Si2GeN4 [P21/m], +2.4% biaxial strain in the (100) plane, other dimensions held by PET-OMat-S (machine-learned potential) -> ΔE vs. the undeformed cell 19.97 meV/atom, mean biaxial stress (tension positive) 11.22 GPa
Cs2SiCl3I3 [R3m] by DFT (PBEsol) -> volume per atom 36.7 Å³ per atom
tetragonal GaY₂N₃ [I4/mmm] by DFT (PBEsol) -> electron band mass 0.24 m₀
tetragonal SnPbO₂S [P4/mmm] by RPBE -> volume per atom 18.6 Å³ per atom
Mo2SeTe3 [P3m1], -0.75% biaxial strain in the (0001) plane by PBE+D3(BJ) -> harmonic mean of the directional hole effective masses 2.202 m₀, ΔE vs. the undeformed cell 1.511 meV/atom, mean biaxial stress (tension positive) -1.329 GPa
elpasolite cesium lithium yttrium chloride [Fm3̄m] by DFT (PBEsol) -> low-frequency dielectric constant 9.9
SnHfS₄, nanosheet by MACE-MPA-0 (machine-learned potential) -> E_f -0.94 eV atom⁻¹
orthorhombic ZnCaAsI [Pmm2] by MACE-MPA-0 (machine-learned potential) -> lowest optical phonon frequency at Γ (imaginary shown as negative) 15.42 1/cm
monoclinic ordered SnTe₁.₅S₀.₅ [Cm] by DFT-LDA -> near-Fermi-level density of states (DOS, window half-width ≈ 0.4 eV) 0.448 states/eV per atom
monoclinic Cu₄Ni [C2/m], ε_biax = +3% in the (001) plane by EAM (force field) -> ΔE vs. the undeformed cell 9.776 meV/atom, mean biaxial stress (tension positive) 3.927 GPa
orthorhombic NbTiO₄ [Cmmm], ε_[100] = -2.25%, uniaxial by DFT (PBEsol) -> longest Nb–neighbour distance in the first coordination sphere 2.035 Å, average transverse strain 0.403 %
AlB5N6 [P-62m], +4.5% biaxial strain in the (0001) plane by PBE+D3(BJ) -> relative change in the (0001) interplanar spacing -0.201 %
monoclinic GaNa₃O₃ [C2/m] by HSE06@PBE -> computed minimum direct band gap 4.192 eV
TiZr₃Se₄Te₄, nanosheet by r2SCAN meta-GGA (remark: doubtful) -> workfunction 4.96 eV
orthorhombic ordered Sn₁.₅Ge₀.₅C [Imm2] by rev-vdW-DF2 -> near-Fermi-level density of states (DOS, window half-width ≈ 0.2 eV) 0.090 states/eV per atom
Al4HfZrC5 [R3m], -1% biaxial strain in the (0001) plane by DFT (PBEsol) -> computed E_gap 0.00 eV
MgZn2O3 [P3m1], at 12 GPa by DFT (PBEsol) -> volume change -7.184 %
tetragonal ZrAl₂BaO₆ [P4/mmm] by MACE-MPA-0 (machine-learned potential) -> elastic stiffness constant C44 125.8 GPa, Poisson's ratio from the Hill-averaged bulk and shear moduli 0.241, longitudinal sound velocity v_l (polycrystalline) 7.459 km/s, v_t (polycrystal) 4.355 km/s, Debye characteristic temperature from elastic data 649.1 K
beta-Si3N4 [P63/m], -1.5% biaxial strain in the (0001) plane by PBE+D3 -> volume per atom 10.3 Å³ per atom [experimental value: unstrained Si3N4 (P63/m): volume 10.39 Å³/atom (200 K, diffraction)]
orthorhombic Ti₃CaSr₂O₉ [Cmmm] by DFT-LDA -> volume per atom 11.4 Å³ per atom
monoclinic ordered HfSi₀.₇₅Ge₀.₂₅ [P2/m], P = 10 GPa by DFT (PBEsol) -> near-Fermi-level density of states (DOS, window half-width ≈ 0.2 eV) 0.378 states/eV per atom
hexagonal Ir₃LaSi₂ [P6/mmm] by revTPSS -> E_f -0.96 eV atom⁻¹
orthorhombic Al₂GaAs₃ [Cmcm] by DFT-LDA -> near-Fermi-level density of states (DOS, window half-width ≈ 0.4 eV) 0.389 states/eV per atom
rhombohedral CdBaS₂ [R3̄m], P = 6 GPa by PBE0@PBE -> computed E_gap 3.75 eV